Calculated properties

With DFT-HSE06, we obtain for HgZn4SeTe4 (space group Cm) (biaxial ε_∥ = +1.5%, (001) plane) a computed lowest direct band-gap energy E_dir of 1.333 eV, an elastic strain energy of 2.661 meV atom⁻¹ and an average in-plane normal stress (+ tensile, − compressive) of 0.970 GPa. As measured, unstrained Li2PtO3 (C2/m) has a band gap of 2.3 eV (UV-visible reflectance). Calculations on Li2PtO3 (space group C2/m) (+2.25% uniaxial strain along [100], other dimensions held) with DFT-HSE06 yield a computed lowest direct band-gap energy E_dir of 3.773 eV. Calculations on LiZnSb (space group F-43m) with HSE06@PBE yield a computed lowest direct band-gap energy E_dir of 1.550 eV. Calculations on Au2InAlS2Se2 (space group C2) with M06-2X yield a computed lowest direct band-gap energy E_dir of 5.127 eV. With OFR2, we obtain for SrO2 (space group Cmcm) (-1% biaxial strain in the (001) plane) a computed lowest direct band-gap energy E_dir of 2.874 eV. With B1WC, we obtain for In2Al2P3Sb (space group Cm) a computed lowest direct band-gap energy E_dir of 1.440 eV. With HISS, we obtain for Cd3BeS3Te (space group P3m1) a computed lowest direct band-gap energy E_dir of 1.011 eV and a m_h* (harmonic average over directions) of 0.330 m_0. With DFT-PBEsol, we obtain for HgMg3S3Te (space group R3m) a computed lowest direct band-gap energy E_dir of 0.201 eV. Calculations on BaSrZn2O2S2 (space group P3m1) with LC-ωPBE yield a computed lowest direct band-gap energy E_dir of 8.691 eV. Measurements on unstrained Si3N4 (γ, spinel, Fd-3m) find a band gap of 5.05 eV (direct). Calculations on β-Si3N4 (+1% [0001] uniaxial strain) with DD-r²SCANH yield a computed lowest direct band-gap energy E_dir of 7.058 eV. As measured, MgZnO2 (alloy, P63mc) has a band gap of 4.5 eV (film). Calculations on MgZnO2 (space group P4/mmm) (+0.5% [110] uniaxial strain) with r²SCANh yield a computed lowest direct band-gap energy E_dir of 4.528 eV. With r²SCANh, we obtain for CdHg3TeSe3 (space group Cm) a computed lowest direct band-gap energy E_dir of 0.204 eV.